First-principles data

At the r2SCAN+rVV10 level, K12Hg2BiTe5 (space group R3m, no. 160) shows a formation energy of -0.98 eV per atom. At the DFT-HSE06 level, Sr4Bi6O13 (space group Amm2, no. 38) shows a formation energy of -1.77 eV per atom. According to DFT-r2SCAN, Ti2Ta14WSi4B18 (space group Cmmm) has a formation energy of -0.80 eV per atom. At the DFT-r2SCAN level, RuPdZn6 (space group Fm-3m, no. 225) shows a formation energy of -0.27 eV per atom. According to DFT-r2SCAN, La2UO6 (space group C2/m, no. 12) has a formation energy of -3.68 eV per atom. At the r2SCAN+rVV10 level, PdPtRu2Te8 (space group P-1, no. 2) shows a formation energy of -0.33 eV per atom. At the DFT-r2SCAN level, GdSiBO5 (space group P21/c, no. 14) shows a formation energy of -3.20 eV per atom. According to DFT-r2SCAN, UReB4 (space group P-3m1, no. 164) has a formation energy of -0.33 eV per atom. At the r2SCAN+rVV10 level, Pb8Tb18RuI18 (space group P-3m1) shows a formation energy of -1.22 eV per atom. At the DFT-r2SCAN level, ScZrW3C5 (space group Pmn21, no. 31) shows a formation energy of -0.44 eV per atom. According to DFT-r2SCAN, WNi5Cu3 (space group Pmm2, no. 25) has a formation energy of 0.01 eV per atom. At the HSEsol level, KCu15InGa8Al7Te32 (space group P1, no. 1) shows a formation energy of -0.42 eV per atom. According to r2SCAN+rVV10, MgCuGaSn3As6 (space group P3m1, no. 156) has a formation energy of -0.12 eV per atom. At the r2SCANh level, RbScTe2 (space group R-3m, no. 166) shows a formation energy of -1.52 eV per atom. At the r2SCAN+rVV10 level, InGa3Sb4 (space group P-43m, no. 215) shows a formation energy of -0.19 eV per atom. According to r2SCAN+rVV10, Cs2Se2 (space group Pbam, no. 55) has a formation energy of -1.18 eV per atom. At the r2SCAN+D3 level, Ba6N (space group Pnma, no. 62) shows a formation energy of -0.25 eV per atom. According to r2SCAN+rVV10, ZrTi4WO13 (space group C2/m) has a formation energy of -3.18 eV per atom. According to DFT-HSE06, β-NaFeO2-type LiFeO2 has a formation energy of -1.95 eV per atom. Experiment gives LiFeO2 (alloy, Fm-3m) a formation enthalpy of -750.7 kJ/mol (solution calorimetry). According to DFT-r2SCAN, Sr12BiV7O32 (space group P1, no. 1) has a formation energy of -2.97 eV per atom. According to r2SCAN+rVV10, H4Si3O4 (space group P21, no. 4) has a formation energy of -1.63 eV per atom. According to DFT-r2SCAN, Na3Ga3WO6(AsO4)2 (space group P321) has a formation energy of -1.96 eV per atom. At the DFT-r2SCAN level, TaPt12Sn3 (space group R-3m) shows a formation energy of -0.46 eV per atom. At the r2SCANh level, BiRhSn6Ge16O48 (space group P1, no. 1) shows a formation energy of -1.68 eV per atom. At the DFT-r2SCAN level, LuBO3 (space group Pnma) shows a formation energy of -3.30 eV per atom. According to r2SCAN+rVV10, MgHgGeSiAsP3 (space group P1, no. 1) has a formation energy of -0.24 eV per atom. According to DFT-r2SCAN, Na3LiZr2O6 (space group C2/m, no. 12) has a formation energy of -2.84 eV per atom. According to DFT-HSE06, Ba12Sr4Ca7GeMo8O48 (space group Cm, no. 8) has a formation energy of -2.65 eV per atom. At the r2SCAN+U level, Na3MoO5 (space group P4/nmm) shows a formation energy of -1.85 eV per atom. At the DFT-r2SCAN level, Ni2Pt (space group P2/m, no. 10) shows a formation energy of -0.09 eV per atom. At the DFT-r2SCAN level, Ta2AlC (space group R-3m) shows a formation energy of -0.57 eV per atom. According to DFT-r2SCAN, chalcopyrite CuFeS2 has a formation energy of -0.54 eV per atom. In the lab, it shows a formation enthalpy of -190.4 kJ/mol (tetragonal, 298 K).